Simulation summary

Compound & Space group & System & Theory & Volume per atom [Å³/atom] & experiment \\
\hline
InGaTe5 & Cmc21 & - & PET-MAD-S 1.6+D3(BJ) (machine-learned potential) & 33.7 & - \\
wurtzite aluminum nitride & - & +1% [0001] uniaxial strain & MEAM (force field) & 10.5 & unstrained AlN (P63mc): volume 10.43 Å³/atom (diffraction) \\
tetragonal ordered InAs$_{0.6}$Sb$_{0.4}$ & I$\bar{4}$m2, no. 119 & - & DFT (LDA) & 30.0 & - \\
hexagonal yttrium fluoroselenide (YSeF) & P$\bar{6}$m2, no. 187 & - & HSE06+D3(BJ) & 17.5 & YSeF (Pnma): volume 21.28 Å³/atom (diffraction) \\
orthorhombic MoAu & Cmme, no. 67 & - & BLYP & 18.1 & - \\
monoclinic SnSSe & P2$_{1}$/m, no. 11 & - & rVV10 & 25.4 & - \\
monoclinic TaTiMo$_{2}$ & C2/m, no. 12 & - & BEEF-vdW & 16.5 & - \\
tetragonal RuSn$_{2}$ & I4/mcm, no. 140 & +1% biaxial strain parallel to (110) & DFT (r2SCAN) & 19.8 & unstrained RuSn2 (I4/mcm): volume 19.37 Å³/atom (diffraction) \\
cubic ScTaAl$_{4}$ & F$\bar{4}$3m, no. 216 & - & LAK & 16.8 & - \\
trigonal CMo$_{2}$ & P$\bar{3}$m1, no. 164 & +0.75% biaxial strain parallel to (10$\bar{1}$0) & r2SCAN+rVV10 & 12.5 & - \\
tetragonal MoPtAl$_{2}$ & P4/mmm, no. 123 & - & rev-vdW-DF2 & 14.7 & - \\
hexagonal LaAuSn & P6$_{3}$mc, no. 186 & +2% biaxial strain parallel to (0001) & vdW-DF & 28.7 & - \\